Within GGA-PBEsol, Ta3NbC2 [C2/m] is found to have an atomic volume of 14 A^3/atom.

MnTi2Zr [P4/mmm] was studied in GGA-PBEsol, where its atomic volume equals 16 A^3/atom.

Within r2SCAN meta-GGA, Sn4CuCo [R-3m] is found to have an atomic volume of 21 A^3/atom.

Nb2MoSi2 [P4/mbm] was studied in HSE06 hybrid DFT, where its atomic volume equals 15 A^3/atom.

Within HSE06 hybrid DFT, Sc6GeS5 [C2/m] is found to have an atomic volume of 18 A^3/atom.

In2Ag3Au4 [C2/m] was studied in OFR2, where its atomic volume equals 18 A^3/atom.

Within HSE06 hybrid DFT, CuCo2Nb3 [P4/mmm] is found to have an atomic volume of 14 A^3/atom.

Within r2SCAN meta-GGA, Cd2TaNbO7 [Cm] is found to have an atomic volume of 16 A^3/atom.

Within PET-MAD-S 1.6 (machine-learned potential), scheelite-type VScO4 is found to have an atomic volume of 10 A^3/atom. Measurements on VScO4 (I41/amd) find a volume of 11.72 Å³/atom (diffraction).

Nb3GaN [Cmcm] was studied in HSE06 hybrid DFT, where its atomic volume equals 14 A^3/atom.

Within GGA-PBEsol, Ba2Mg5Si3 [P4mm] is found to have an atomic volume of 25 A^3/atom.

Within PET-OMat-S (machine-learned potential), SnMg4Te5 [Imm2] is found to have an atomic volume of 37 A^3/atom.

CsC2N5 [C2/c] was studied in GGA-PBEsol, where its atomic volume equals 17 A^3/atom.

Au3Pd2La3 [Cmcm] was studied in PET-OMAD-S (machine-learned potential), where its atomic volume equals 23 A^3/atom.

La5Se4S [I4/mmm] was studied in r²SCAN+SOC, where its atomic volume equals 28 A^3/atom.

Within r2SCAN meta-GGA, SrLaAgSTe2 [Cmcm] is found to have an atomic volume of 30 A^3/atom.